Calculated properties

r2SCAN predicts that a neutral missing sulfur atom (3-fold site) in a sheet of NiGa2S4 (28-atom supercell) has an electronic density of states near the Fermi level (within about 0.4 eV) of 0.198 states/eV per atom, a spin polarization near the Fermi level of 61.82 %, a net spin magnetisation per cell of 7.046 μB and a highest spin moment of any atom of 1.240 μB.
r2SCAN predicts that germanium on the arsenic site in a sheet of TaAsBr (25% Ge substitution) has an electronic density of states near the Fermi level (within about 0.4 eV) of 0.499 states/eV per atom.
PBEsol gives a neutral hydrogen interstitial defect in monoclinic ordered In0.2Ga0.8Sb (Cm, #8) (30-atom simulation cell, with respect to the elemental phases) a formation energy E_f of 1.2 eV.
PBE gives L10 AgPd an electronic density of states near the Fermi level (within about 0.4 eV) of 0.543 states/eV per atom, a Voigt–Reuss–Hill shear modulus of 38.77 GPa, a polycrystalline Young's modulus (Hill) of 105.5 GPa, a mixing enthalpy (reference states: Ag and Pd, both in space group Fm-3m) of -39.07 meV per atom, a VRH Poisson's ratio of 0.360 and an isotropic aggregate VP of 4.063 km/s.
r2SCAN predicts that a (11-20) slab of trigonal ordered W0.5Mo0.5N (P3m1, #156) (slab thickness = 4.4 Å) has a surface energy σ of 1.4 J m⁻².
r2SCAN predicts that a nanosheet of hexagonal NbO2 (P6_3/mmc, #194) (1L) (remark: doubtful: it includes the strain energy of another functional's geometry) has an enthalpy of formation of -2.4 eV per atom.
r2SCAN predicts that a (11-20) slab of AlB2-type LuB2 (slab thickness = 11.3 Å) has an E_vac − EF of 3.4 eV.
PBEsol predicts that C substituting for P in Ga4PAs2Sb (P3m1) (1 in 4) (remark: doubtful) has a substitution energy E_sub of 2.6 eV.
r2SCAN gives trigonal Al6AsP2Sb3 (P31m, #157) a directionally averaged hole effective mass (harmonic mean) of 0.278 m_0, a Voigt–Reuss–Hill shear modulus of 38.26 GPa, a polycrystalline Young's modulus (Hill) of 96.33 GPa, a max. Γ phonon freq. (computed cell) of 409.9 cm^-1 and a mixing energy relative to Al2AsSb and Al2PSb in the P3m1 structure of -0.967 meV per atom.
PBE+rVV10L gives a (010) slab of monoclinic Pb5SnSe6 (C2/m, #12) (slab thickness = 12.9 Å) an EA of 3.8 eV.
PBEsol gives B-Ta2O5 a calculated smallest valence-to-conduction band gap at the same k-point of 3.287 eV. Experiment gives Ta2O5 (Amm2) a band gap of 4.0 eV (powder, diffuse reflectance).
SevenNet-l3i5+D3(BJ) (machine-learned potential) gives a (11-20) slab of hexagonal WN2 (P-6m2, #187) (slab thickness = 4.3 Å) a surface energy σ of 2.6 J m⁻².
PBEsol predicts that a nanosheet of MnFeP2Te6 (remark: doubtful) has an electronic density of states near the Fermi level (within about 0.4 eV) of 0.613 states/eV per atom, a spin polarization near the Fermi level of -4.10 % and a highest spin moment of any atom of 3.582 μB.
LDA predicts that Ga2NAs (P3m1) (remark: doubtful: it includes the strain energy of another functional's geometry) has an enthalpy of formation of -0.2 eV per atom.
vdW-DF2 predicts that a (11-20) slab of hexagonal Ti2PBr (P-6m2, #187) (slab thickness = 8.4 Å) (remark: doubtful: it includes the strain energy of another functional's geometry) has a surface energy σ of 0.9 J m⁻².
PBE predicts that a slab cut parallel to the (110) plane of IrCuAl2 (roughly 8 Å in thickness, outermost Al sites occupied by Ti) has an E_vac − EF of 4.2 eV.